{"compound": "LaMnCo", "space_group": "Imma, #74", "system": "under biaxial strain of -3% in the (001) plane", "method": "LDA (VWN)", "net magnetization [μB per atom]": 0.98}
{"compound": "PtNi2", "space_group": "P2/m, #10", "system": "+1.5% (001) biaxial strain, out-of-plane dimension fixed", "method": "PBEsol", "net magnetization [μB per atom]": 0.55}
{"compound": "FeCo3", "space_group": "Cmmm, #65", "system": "uniaxial [001] strain of +1.5%", "method": "PBEsol", "net magnetization [μB per atom]": 1.82}
{"compound": "Fe4Co3Pt", "space_group": "P4/mmm, #123", "system": "at the lattice parameters of Fe4Co3Ni", "method": "PBE", "net magnetization [μB per atom]": 2.09}
{"compound": "MnBiSbTe4", "system": "sheet, +1.2% biaxial strain in its plane", "method": "PBE", "net magnetization [μB per atom]": 0.71}
{"compound": "full-Heusler Co2MnSi", "method": "LDA", "net magnetization [μB per atom]": 1.25, "measured": "saturation moment per atom 1.225 μB"}
{"compound": "AgCrTaO5", "space_group": "C2/c, #15", "method": "r2SCAN", "net magnetization [μB per atom]": 0.25}
{"compound": "cobalt dichloride", "space_group": "C2/m, #12", "method": "r2SCAN+rVV10", "net magnetization [μB per atom]": 0.00}
{"compound": "Co2PtNi", "space_group": "Cmmm, #65", "method": "r2SCAN", "net magnetization [μB per atom]": 1.25}
{"compound": "La2TiFeO6", "space_group": "P4/mmm, #123", "method": "optB88-vdW", "net magnetization [μB per atom]": 0.30}
{"compound": "brunogeierite (GeFe2O4)", "system": "under biaxial strain of +1.2% in the (110) plane", "method": "r2SCAN", "net magnetization [μB per atom]": 1.14}
{"compound": "Sn2TiNbO6", "space_group": "P4/mmm", "method": "revTPSS", "net magnetization [μB per atom]": 0.04}